Task: estimate the DFT-HSE06 result for body-centered tetragonal indium (remark: doubtful: the k-mesh, or the interpolation on it, may be too coarse).
Answer: N(E) within ~0.2 eV of EF 0.381 states/eV per atom

Task: estimate the SevenNet-0 (machine-learned potential) result for La2AsTe (space group R3m).
Answer: VRH shear modulus G 21.07 GPa, Young's modulus E in the Hill approximation 55.48 GPa, second-order elastic constant C11 70.98 GPa, second-order elastic constant C12 36.13 GPa, second-order elastic constant C13 38.96 GPa and second-order elastic constant C33 85.16 GPa

Q: What does PET-OMAD-S (machine-learned potential) give for HgBe4Se4Te (space group Imm2) (remark: without LO-TO splitting)?
A: The highest Γ-point phonon frequency is 555 cm-1.

Task: estimate the BEEF-vdW result for half-Heusler CuMgSb (space group F4̄3m).
Answer: mean atomic volume 20.7 Å³/atom
Experiment gives it a volume of 19.55 Å³/atom (diffraction).

Q: What does SCAN give for LiNa₄I₅ (space group Immm) (remark: doubtful: it includes the strain energy of another functional's geometry)?
A: The formation energy per atom is -1.57 eV atom⁻¹.

Q: What does DFT-PBEsol give for PtPdSr₂H₈ (space group C2/m) (remark: without LO-TO splitting)?
A: The highest Γ-point phonon frequency is 2088 cm-1.

Q: What does r²SCAN+D3(BJ) give for CsZnAs (space group P63/mmc)?
A: The mean atomic volume is 30.1 Å³/atom.

Task: estimate the PET-MAD-S 1.6+D3(BJ) (machine-learned potential) result for TlRhF6 (space group R-3) (remark: without LO-TO splitting).
Answer: highest Γ-point phonon frequency 537 cm-1

Task: estimate the vdW-DF-cx result for CdAgLaP₂ (space group P3m1).
Answer: calculated band gap Eg 0.70 eV

Task: estimate the MACE-MPA-0 (machine-learned potential) result for Fe2Co3Ge (space group P-3m1) (-3% uniaxial strain along [0001]) (remark: without LO-TO splitting).
Answer: highest Γ-point phonon frequency 285 cm-1

Q: What does DFT-r2SCAN give for BiPS₂I₂ (space group Pm) (on the lattice of BiPSe2I2)?
A: The calculated band gap Eg is 1.01 eV.

Task: estimate the DFT-r2SCAN result for GeO2 (space group Ima2) (+2% uniaxial strain along [100]).
Answer: cell parameter along the c axis 5.067 Å, crystallographic density Dx 3.043 g cm⁻³ and mean ε_trans -1.439 %
Measurements on unstrained GeO2 (α, tetragonal, P42/mnm) find a density of 6.239 g/cm³ (293 K).

Task: estimate the AM05 result for ZrNb (space group Fd-3m).
Answer: mean atomic volume 19.5 Å³/atom

Q: What does DFT-PBEsol give for Mg3Zn3S2Se2Te2 (space group P1)?
A: The formation energy per atom is -0.84 eV atom⁻¹.

Q: What does DFT-HSE06 give for TiLi₃NaS₄ (space group P4̄3m)?
A: The calculated band gap Eg is 3.74 eV.

Task: estimate the DFT-r2SCAN result for Fe₃Ge (space group Pm3̄m) (-1.6% biaxial strain in the (001) plane).
Answer: N(E) within ~0.2 eV of EF 0.406 states/eV per atom, average electron speed at the Fermi level 5.196 10⁵ m/s, degree of spin polarisation around EF 6.26 %, maximum spin magnetic moment on a single atom 2.730 Bohr magnetons, E(ε) − E(0) 3.895 meV/atom and mean in-plane stress (negative in compression) -3.217 GPa
As measured, unstrained Fe3Ge (Pm-3m) has an ordered moment of 2.2 μB (for Fe, by magnetisation measurements).

Q: What does DFT-HSE06 give for AlMo₄MgC₂ (space group P6̄m2)?
A: The mean atomic volume is 13.6 Å³/atom.

Q: What does DFT-r2SCAN give for SrCu2O2 (space group I41/amd) (+1% uniaxial strain along [001]) (remark: without LO-TO splitting)?
A: The highest Γ-point phonon frequency is 606 cm-1.

Q: What does DFT-PBEsol give for CuScBaS₃ (space group Cmcm)?
A: The mean atomic volume is 20.5 Å³/atom.

Q: What does DFT (LDA) give for Ta₃N₂ (space group R3̄c)?
A: The calculated band gap Eg is 0.00 eV.

Q: What does LDA+SOC give for silver cadmium iodide (space group I4̄2m)?
A: The mean atomic volume is 33.8 Å³/atom.

Q: What does DFT-r2SCAN give for Pd3Cu (space group Pmm2) (remark: without LO-TO splitting)?
A: The highest Γ-point phonon frequency is 227 cm-1.

Q: What does vdW-DF3-opt2 give for Ir2PdGa3 (space group P4/mmm) (remark: doubtful: it includes the strain energy of another functional's geometry)?
A: The formation energy per atom is -0.44 eV atom⁻¹.

Q: What does r²SCAN+D3(BJ)-ATM give for Cu₂LuLaO₂S₂ (space group P4mm)?
A: The mean atomic volume is 15.5 Å³/atom.